Simulation summary

compound & symmetry & case & theory & remark & result \\
\hline
(11-20) Bi6SbO12 surface & R-3, rhombohedral & - & DFT (r2SCAN) & - & WF 4.0 eV \\
K2Cu2ZrS4 & C2/m, monoclinic & - & r²SCANh & - & theoretical E_gap 0.7 eV \\
Tl2PbS2 & P-3m1, trigonal & - & r²SCAN+rVV10 & - & volume 29 Å³/atom \\
(10-12) HfBeSi surface & P6_3/mmc, hexagonal & - & DFT (r2SCAN) & - & γ_surf 2.1 J/m² \\
Ag3Ge5P6 & I-43m, cubic & Al interstitial & the study of a defect (r²SCAN, against HSE06's band edges) & - & energy of formation of the defect with the Fermi energy at the gap centre, in the growth limit that favours it 3.14 eV; interstitial E_f at EF = Eg/2 (elemental chemical potential) 1.77 eV \\
(111) T1-Mo5Si3 surface & - & - & DFT (PBEsol) & - & γ_surf 2.8 J/m² \\
Sc5Te & P4/mmm, tetragonal & - & r²SCAN+rVV10 & - & E_form -0.4 eV/atom \\
SrZnAl & C2/m, monoclinic & - & DFT (r2SCAN) & - & volumetric mass density 4.08 g/cm^3; energy relative to competing phases 15 meV atom⁻¹; crystal binding energy relative to isolated atoms 2.56 eV/atom; density of states at the Fermi level 0.53 per eV per atom \\
Sr3Ga2O6 & R-3c, rhombohedral & - & hybrid DFT (HSE06) & - & theoretical min. direct gap 4.57 eV; volumetric mass density 4.65 g/cm^3; energy relative to competing phases 20 meV atom⁻¹ \\
PbVO(P2O7) & P212121 & - & r²SCAN+U & - & highest magnetic moment on any atom 0.74 μ_B; μ_0M_s 0.00 T; E(lowest non-FM order) − E(FM) -1 meV per magnetic atom \\
RbYTe2 & P6_3/mmc, hexagonal & - & r²SCAN+rVV10 & no self-trapped carrier was found & STH binding energy 0.00 eV \\
(20-1) Y3CuGe3 surface & C2/m, monoclinic & - & the study of adsorption in HSE06 (starting from r²SCAN's structures) & - & HSE06-calculated oxygen adsorption energy ΔE_O -1.707 eV \\
Hf4BC3 & Pm-3m, cubic & without spin polarization & DFT (r2SCAN) & - & volume 13 Å³/atom \\
CaYO2(O2) & Cm, monoclinic & - & DFT (r2SCAN) & - & min. optical phonon freq. (Γ point) 129 cm⁻¹ \\
Ca2MnF6 & P42/mnm & - & r²SCAN+U & - & volume 15 Å³/atom \\
Sc2SiSe & I4_1/amd, tetragonal & - & r²SCAN+rVV10 & - & bulk modulus B0 85 GPa \\
full-Heusler Fe2TiSi & - & temperature: 300, doping: 20 & DFT (r2SCAN) & - & Fermi surface complexity factor at 300 K for a hole concentration of 10²⁰ cm⁻³ 2.5; peak thermoelectric power factor (PF) for holes at 300 K with a constant relaxation time of 10 fs 8.7 μW/(cm K²); maximum p-type power factor along the best axis at 300 K (τ = 10 fs) 8.7 μW/(cm K²); p-type power factor anisotropy at 300 K (best-axis peak over worst-axis value at the same doping) 1.0 \\
Zn5TeS4 & I-4m2 & - & r²SCAN+rVV10 & - & shear modulus G 32 GPa; tensile modulus 85 GPa \\
Ag2CuFeO4 & P2/m, monoclinic & - & r²SCAN+U & - & bulk modulus B0 148 GPa \\
(0001) Sc4InN3 surface & P6_3/mmc, hexagonal & - & DFT (r2SCAN) & - & γ_surf 1.7 J/m² \\
(110) Rb3CoF6 surface & Fm-3m, cubic & - & r²SCAN+rVV10 & the crystal distorts in a learned potential & semilocal IP 5.75 eV; electron affinity (semilocal DFT) 2.99 eV \\
MgGa2SnAs4 & I-42m & (102) surface & r²SCAN+rVV10 & - & γ_surf 0.8 J/m² \\
Li3Ca2SbO6 & C2/m, monoclinic & - & a hybrid's calculation of manganese's light (HSE06 ΔSCF on r²SCAN+U's structure, scaled to measurement) & - & Mn²⁺ emission energy 1.642 eV \\
Mg32MoPt16Sn15 & P1, triclinic & - & DFT (r2SCAN) & - & shear modulus G 38 GPa; tensile modulus 101 GPa \\